When ZnSn$_{3}$O$_{4}$ [I4mm] is calculated with HSE06@PBE, the calculated direct gap E$_{g}$,dir is 2.607 eV. We ran PBE on Li4BaN2 [I41/amd] and found that its hole effective mass (harmonic mean over directions) is 1.965 m_0. We ran PBE on ordered Si$_{1.5}$Ge$_{0.5}$C [Cmc2$_{1}$] and found that its volume per atom is 13.5 Å3/atom. When InAuO [P4$_{2}$22] is calculated with SCAN, the average DOS within approximately ±0.4 eV of the Fermi level is 0.212 states/eV per atom. We ran HSE06@PBE on a sheet of In4AlGaS6 and found that its calculated direct gap E$_{g}$,dir is 3.108 eV. When LiCaMg$_{2}$ [P4/mmm] (biaxially strained by +1.2% in the (001) plane) is calculated with PBE, the average DOS within approximately ±0.2 eV of the Fermi level is 0.559 states/eV per atom, the energy difference ΔE with respect to the unstrained lattice is 1.026 meV/atom and the ⟨σ$_{∥}$⟩ (tension positive) is 0.541 GPa. We ran PBEsol on ZrSnS$_{4}$ [Cmmm] and found that its mass density is 4.116 g/cc, its mean nearest-neighbour distance is 2.507 Å, its unit-cell edge length a is 8.507 Å, its cell parameter along the b axis is 8.625 Å, its lattice parameter c is 3.719 Å and its avg. NN distance at the Zr site (6 neighbors) is 2.529 Å. We ran PBEsol on a two-dimensional crystal of SnO (biaxial in-plane strain ε = -0.8%) (remark: without LO-TO splitting) and found that its highest-frequency Γ mode without LO–TO splitting is 583 cm⁻¹. When SnGe2SiO8 [Pmmm] (+1.5% biaxial strain in the (001) plane, other dimensions held) is calculated with PBE0@PBE, the calculated electronic band gap is 3.47 eV. We ran rev-vdW-DF2 on PbBrI [P3m1] and found that its calculated direct gap E$_{g}$,dir is 2.284 eV. Experimentally, TiMnO3 (R3c) has a density of 4.68 g/cm³ (LiNbO3 structure (MnTiO3-II)) and a = 5.205, c = 13.7 Å. We ran PBEsol on TiMnO$_{3}$-II (remark: not the ground state) and found that its mass density is 4.776 g/cc, its mean nearest-neighbour distance is 1.909 Å, its unit-cell edge length a is 5.145 Å, its lattice parameter c is 13.73 Å and its avg. NN distance at the Mn site (6 neighbors) is 2.150 Å. In the lab, CsCl (Pm-3m) shows a highest zone-centre phonon of 101 cm⁻¹ (film, far-infrared transmission). We ran r2SCAN on rock salt CsCl [Fm$\bar{3}$m] (external pressure of 3 GPa) (remark: without LO-TO splitting) and found that its highest-frequency Γ mode without LO–TO splitting is 139 cm⁻¹. We ran r2SCAN on neighborite (NaMgF$_{3}$) (ε_[100] = +4.5%, uniaxial) and found that its calculated electronic band gap is 7.79 eV. In experiments on WC (P-6m2), the volume is 10.38 Å³/atom (diffraction). When WC [F-43m] is calculated with rev-vdW-DF2, the volume per atom is 12.8 Å3/atom. When Cu$_{2}$GaAlO$_{4}$ [P2/m] is calculated with r2SCAN, the effective mass of electrons is 0.56 m_0. When cubic Na$_{3}$Bi is calculated with PBEsol, the incompressibility is 20 GPa.